Simulation summary

| Formula | Space group | System | Functional | Ionization potential [eV] | experiment |
|---|---|---|---|---|---|
| wurtzite ZnO | P63mc | (10-10) surface, 8.4 Å film | HSE06@PBE | 7.34 | ionisation energy = 7.82 eV ((10-10) face) |
| CdTe | - | film with its surfaces parallel to the (110) planes, ~9 Å thick | DFT-PBE | 5.30 | - |
| α-quartz SiO2 | - | (0001) facet, film thickness 9.1 Å | HSE06@PBE | 9.73 | SiO2 (amorphous): ionisation energy = 9.4 eV |
| Bi3SbTe6 | Cm, #8 | two-dimensional crystal, layer count 1 | PBEsol+D3(BJ) | 5.17 | - |